crystal, symmetry, functional, calculated energy band gap [eV], expt.
MoBi6O12, "R-3, No. 148", DD-RSH-CAM with spin-orbit coupling, 2.90, -
Zn4HgS5, "I-4, No. 82", r2SCAN+rVV10, 1.90, -
Cu5CsS3, "Pmma, No. 51", HSE, 1.18, band gap = 1.41 eV (UV-vis diffuse reflectance)
MgAlSiN3, Cc, DD-r2SCANH, 6.20, -